At the DD-r2SCANH level, cubic TlI (thallium iodide) [#225] (in the TlAt lattice) shows a calculated minimum direct band gap of 3.537 eV. Measurements on unstrained TlI (Cmcm) find a band gap of 2.87 eV (single crystal, 2 K, polarised reflectance).